Computed values

When Al₃GaN₄ (space group Pm) (+2.4% uniaxial strain along [100]) is calculated with HSE06@PBE, the calculated band gap is 4.69 eV. Experimentally, Al3GaN4 (alloy, P63mc) has a band gap of 5.2 eV (film, doped, 295 K, photoluminescence). We ran LDA on GeBi₂Te₄ (space group R-3m) (-1% biaxial strain in the (0001) plane) and found that its calculated band gap is 0.41 eV. When unstrained GeBi2Te4 (R-3m) is measured, the band gap is 0.18 eV. When Nb₂ZrHfO₈ (space group C222) is calculated with RPBE+U, the calculated band gap is 0.00 eV. We ran PBE0 on tetragonal PbTiO3 (space group P4mm) (at 5 GPa) and found that its calculated band gap is 3.45 eV. When ZrHfO₄ (space group P-4m2) is calculated with PBEsol, the calculated band gap is 4.29 eV. When Ga₄Pt₄YLa (space group P4mm) (at 16 GPa) is calculated with r2SCAN, the calculated band gap is 0.00 eV. We ran PBE+D3 on HgZnSSe (space group R3m) (-1% uniaxial strain along [11-20]) and found that its calculated band gap is 0.24 eV. We ran r2SCAN on Zr₂HfN₃ (space group Cm) (+1.2% uniaxial strain along [001]) and found that its calculated band gap is 0.00 eV.